At the rSCAN level, Ir8Ag (space group I4/mmm) (remark: doubtful: it includes the strain energy of another functional's geometry) shows a ΔEf of 0.39 eV per atom.
At the PET-OMAD-S (machine-learned potential) level, beta-SnSe (remark: doubtful: it includes the strain energy of another functional's geometry) shows a ΔEf of -0.44 eV per atom. In the lab, it shows a formation enthalpy of -0.49 eV/atom (β, 298 K).
At the PET-OMat-S (machine-learned potential) level, FeCo₂Ga (space group P4/mmm) shows a ΔEf of -0.18 eV per atom. Experimentally, FeCo2Ga (Fm-3m) has a formation enthalpy of -103 kJ/mol (give or take 0.027, at 298 K, by direct synthesis calorimetry).
According to r²SCAN, In₂Al₂N₃Sb (space group R3m) has a ΔEf of -0.60 eV per atom.
According to HSE, Au₉Zn₂ (space group C2/m) (remark: doubtful: it includes the strain energy of another functional's geometry) has a ΔEf of -0.11 eV per atom.
At the HSE level, Cd5SnS5Te (space group P3m1) (remark: doubtful: it includes the strain energy of another functional's geometry) shows a ΔEf of -0.46 eV per atom.
At the PET-OMat-S (machine-learned potential) level, Hf₈Cr (space group I4/mmm) shows a ΔEf of 0.18 eV per atom.
At the GGA-PBEsol level, IrGa (space group Pnma) shows a ΔEf of -0.29 eV per atom. In experiments on IrGa (Pm-3m), the formation enthalpy is -86.6 kJ/mol (298 K, direct synthesis calorimetry).